Calculated properties

When La2YS (I4/mmm) is calculated with r2SCAN, the formation energy is -1.0 eV/atom.

We ran r2SCAN on orthorhombic Li2O2 (#58) and found that its density is 2.15 g/cm³, its energy above competing phases is 34 meV/atom and its cohesive energy is 3.70 eV/atom. As measured, Li2O2 (P63/mmc) has a density of 2.3 g/cm³.

When orthorhombic LiMgGe (#59) is calculated with PBEsol, the density is 3.34 g/cm³ and the states at Fermi level is 0.15 per eV per atom.

When orthorhombic Y4HgTe3 (#65) is calculated with r2SCAN+rVV10, the net magnetic moment is 0.0 μB/atom.

When orthorhombic NaCdSb (#62) (temperature: 300, doping: 20) is calculated with scattering in proportion to the density of states in r2SCAN with spin-orbit coupling, the Seebeck coefficient with 10²⁰ electrons per cm³ at 300 K, with scattering in proportion to the density of states is -16 μV/K and the Seebeck coefficient with 10²⁰ holes per cm³ at 300 K, with scattering in proportion to the density of states is 58 μV/K.

We ran TASK on orthorhombic MgSe2 (#58) and found that its computed band gap is 2.1 eV.

When orthorhombic ScZrTe4Br (#25) is calculated with r2SCAN+rVV10, the density is 5.36 g/cm³, the cohesive energy is 4.22 eV/atom and the states at Fermi level is 0.129 per eV per atom.

We ran r2SCAN+rVV10 on hexagonal RbZnP (#194) and found that its volume is 26 Å³/atom.

We ran Boltzmann equation in PET-MAD, on a structure that the potential relaxed and DFT didn't on rhombohedral KRhO2 (#166) (temperature: 300, grain: 20) and found that its share of the lattice thermal conductivity that is tunnelling between modes at 300 K by the Boltzmann equation in a learned potential is 0.0 %, its share of the heat-carrying phonons' scattering that is by four-phonon collisions at 300 K by the Boltzmann equation in a learned potential is 18 %, its free path beyond which half of the heat is carried at 300 K by the Boltzmann equation in a learned potential is 64.5 nm and its mean lattice thermal conductivity in grains of 20 nm at 300 K by the Boltzmann equation in a learned potential is 11.12 W/(m K).

We ran r2SCAN on Th2PdSi3 (P6/mmm) and found that its phonon-limited resistivity at 300 K along the best direction in r2SCAN is 36.06 μΩ cm, its ratio of the highest to the lowest resistivity by direction in r2SCAN is 2.07, its phonon-limited resistivity at 77 K by Ziman's formula in r2SCAN is 7.41 μΩ cm, its rise of the phonon-limited resistivity with temperature at 300 K is 0.365 % per K, its Drude lifetime of the electrons at 300 K in r2SCAN is 13.0 fs and its plasma energy in r2SCAN is 2.94 eV.

When rhombohedral Li2IrPd (#166) is calculated with r2SCAN, the formation energy is -0.3 eV/atom.

We ran r2SCAN on tetragonal Mg5Ga3 (#140) and found that its formation energy is -0.1 eV/atom.

We ran r2SCAN+rVV10 on cubic Cs3SbS3 (#198) and found that its computed band gap is 3.0 eV.

When monoclinic Na2WO4 (#15) is calculated with r2SCAN+rVV10, the density is 5.58 g/cm³ and the cohesive energy is 5.48 eV/atom.

When tetragonal CsAu3 (#98) is calculated with r2SCAN, the volume is 39 Å³/atom.

We ran HSE06 on rhombohedral LaIr4Sn3As9 (#146) and found that its computed band gap is 0.5 eV.

We ran r2SCAN on monoclinic Ti3N2H (#12) and found that its density is 5.07 g/cm³, its energy above competing phases is 39 meV/atom, its cohesive energy is 5.81 eV/atom and its states at Fermi level is 0.53 per eV per atom.

We ran r2SCAN on hexagonal Ti6RuBi2 (#189) and found that its computed band gap is 0.0 eV.

We ran r2SCAN on In4NbMoS4 (P-6m2) and found that its spin polarisation of the current, negative for the minority spin is 0.0 %.

We ran r2SCAN on tetragonal La2Mg (#139) and found that its net magnetic moment is 0.3 μB/atom.

When O3-type NaTiS2 is calculated with r2SCAN, the volume is 18 Å³/atom. As measured, NaTiS2 (R-3m) has a volume of 17.87 Å³/atom (diffraction).

We ran r2SCAN on Cs3MgBr5 (I4/mcm) and found that its net magnetic moment is 0.0 μB/atom.

When monoclinic Li4AgF5 (#12) is calculated with r2SCAN, the volume is 10 Å³/atom.

When hexagonal KCuSe (#194) is calculated with r2SCAN+rVV10, the density is 4.27 g/cm³ and the cohesive energy is 3.39 eV/atom.

We ran r2SCAN on tetragonal SrRh2B2 (#139) and found that its net magnetic moment is 0.0 μB/atom.

When orthorhombic K2NaInP2 (#72) is calculated with r2SCAN+rVV10, the computed Kane energy of the transition across the least direct gap is 2.28 eV and the computed height of the onset of absorption above the band gap is 0.16 eV.

When palladinite (PdO) is calculated with HSE06 with spin-orbit coupling, the band gap by HSE06 with spin-orbit coupling is 0.84 eV, the inversion energy by HSE06 (negative if inverted) is 0.84 eV and the topological band gap by HSE06 is 0.00 eV.

When HgBr2 (R-3m) is calculated with r2SCAN, the strongest Raman line above 50 cm⁻¹ is 195 cm⁻¹, the scattering efficiency of the strongest Raman line above 50 cm⁻¹ is 1475.5 10⁻⁹ per cm and steradian, the scattering efficiency of all the Raman lines above 50 cm⁻¹, longitudinal ones aside is 2467.3 10⁻⁹ per cm and steradian, the share of the strongest Raman line in the area of all above 50 cm⁻¹, longitudinal ones aside is 60 % and the highest vibration at Γ, without the longitudinal shift is 258 cm⁻¹.

When tetragonal SrRuSi (#129) is calculated with LDA, the volume is 22 Å³/atom.

When tetragonal BiOBr (P4/nmm) is calculated with HSE06+D3, the computed band gap is 3.0 eV. Experiment gives it an optical gap of 2.63 eV (powder, undoped solvothermal microspheres).

When orthorhombic SrCaTi2O6 (#26) (gap: HSE06, wavelength: 589, thickness: 500) is calculated with r2SCAN+rVV10, the computed Kane energy of the transition across the least direct gap is 0.08 eV.

When tetragonal Sr2MgGe2 (#127) is calculated with r2SCAN, from the optical spectrum, the plasma energy of the free electrons is 2.58 eV.